BiTh$_2$ON (No. 66)
functional: r2SCANh
theoretical band gap: 1.08 eV

Ca$_2$MnTeO$_6$ (No. 14)
functional: r2SCAN+U
largest atomic moment: 4.21 μB
magnetisation: 0.00 T
lead of parallel spins over the best other order: -17 meV per magnetic atom

Fe3VS4 (P63mc)
functional: r2SCAN+rVV10
density: 4.88 g/cm³
energy above competing phases: 10 meV/atom
cohesive energy: 4.73 eV/atom

BaMgCdAs$_2$ (No. 119)
functional: r2SCAN+rVV10
formation energy: -0.94 eV/atom

PdCl$_2$ (No. 12)
functional: r2SCAN+rVV10
theoretical band gap: 0.89 eV

ordered SrMnSb$_{0.5}$As$_{1.5}$ (No. 44)
functional: r2SCAN+rVV10
volume: 24.1 Å³/atom

Cd$_2$GeO$_4$ (No. 122)
functional: r2SCAN
formation energy: -1.53 eV/atom

PbNiPdF$_6$ (No. 7)
functional: r2SCAN+U
largest atomic moment: 1.70 μB
magnetisation: 0.00 T

GaTeCl (P3m1)
functional: r2SCAN+D4
exfoliation energy: 15.2 meV/Å²

LaAc$_3$Fe$_4$O$_{12}$ (No. 6)
functional: r2SCAN+U
magnetic moment: 0.00 μB/atom

ThPd (Pnma)
functional: r2SCAN
formation energy: -0.77 eV/atom

Ni2MnIn (Fm-3m)
functional: r2SCAN
volume: 13.7 Å³/atom
lab value: volume = 13.96 Å³/atom (diffraction)

Be$_2$B$_9$N$_9$ (No. 160)
functional: r2SCAN
density: 3.15 g/cm³
energy above competing phases: 186 meV/atom
cohesive energy: 6.40 eV/atom
states at Fermi level: 0.03 per eV per atom

Ni4As3P5 (R3)
functional: r2SCAN
density: 5.94 g/cm³
energy above competing phases: 33 meV/atom
cohesive energy: 4.02 eV/atom
states at Fermi level: 0.12 per eV per atom

Ba$_2$OSe (No. 129)
functional: r2SCAN+rVV10
density: 5.28 g/cm³
energy above competing phases: 29 meV/atom
cohesive energy: 5.08 eV/atom

ScF3 (P-3m1)
functional: HSE06
theoretical least direct gap: 8.23 eV

Na$_2$CaSc$_2$S$_5$ (No. 160)
functional: r2SCAN+rVV10
remark: the crystal is unstable
energy to give off solid S: 3.48 eV per S atom

Ca3La3AlBi2 (P-62m)
functional: r2SCAN
volume: 34.4 Å³/atom

Cr$_2$GeC MAX phase, kelvin: 600
functional: PBEsol+DMFT at 600 K
magnetic ions' share of the states at the poorer edge of the gap by DMFT, taken as 0 if there is no gap or a wide band sets it: 0.0 %

Rb2AuF4 (C2/c)
functional: r2SCAN
density: 5.08 g/cm³
energy above competing phases: 71 meV/atom
cohesive energy: 3.34 eV/atom

Sr$_2$AuIn$_7$ (No. 99)
functional: r2SCAN
formation energy: -0.49 eV/atom

Tm$_2$TeS$_2$ (No. 164)
functional: HSE06
remark: 4f levels left out
theoretical band gap: 2.29 eV

K$_2$TiP$_2$ (No. 122)
functional: DD-r2SCANH
excess of the least direct gap over the band gap by DD-r2SCANH: 0.00 eV

Ag$_2$S (No. 63)
functional: HSEsol
formation energy: -0.12 eV/atom
lab value: Ag2S (alpha, orthorhombic, P21/c): formation enthalpy = -32.59 kJ/mol (298 K)